Ag₂CuSn [P3m1]
functional: LDA
density of states within about 0.2 eV of the Fermi energy: 0.353 states/eV per atom

NiAg₄Al₅ [P3m1]
functional: EAM (force field)
remark: doubtful: it relaxed to a cell whose proportions differ from the given one's by over 8%
B_0: 96 GPa

La₈Sb₃As₂S₃ [C2/m], -1% [001] uniaxial strain
functional: HSEsol+SOC
calculated band gap: 0.00 eV

K₂S₃ [Cmc2₁], +0.8% [100] uniaxial strain
functional: PBEsol
ε(0): 7.7

Ta₇Mo [R3̄m], +2.4% [11̄00] uniaxial strain
functional: r2SCAN
avg. transverse strain ε_T: -0.848 %

Mn2Fe3Al4 [P-3m1]
functional: MACE-MPA-0 (machine-learned potential)
elastic stiffness coefficient c44: 60.02 GPa
ν_H: 0.276
longitudinal acoustic velocity (polycrystalline average): 6.176 km/s
transverse sound velocity v_t of the polycrystalline aggregate: 3.435 km/s
Debye temperature from elastic constants: 493.2 K

rock-salt TlCl [Fm-3m], -1% biaxial strain in the (110) plane
functional: HSE06
volume: 34.2 Å3/atom
experimental value: unstrained TlCl (Pm-3m): volume 29.68 Å³/atom (diffraction)

Ti2Ir2Co2ZnAl [P-4m2]
functional: WC
net magnetic moment μ: 0.13 μ_B/atom

CaLa2Zn6 [P6/mmm]
functional: MACE-MPA-0 (machine-learned potential)
volume: 23.0 Å3/atom

Cs₂TeO₄ [I4/mmm]
functional: HSE06
calculated lowest direct bandgap: 3.221 eV
harmonic average of the effective mass of holes over crystal directions: 1.601 mₑ

Ta4AlW5 [P4/mmm]
functional: PBEsol
heat of formation: -0.03 eV/atom

PbSnTe₂ [Pmmm]
functional: r2SCAN
calculated band gap: 0.44 eV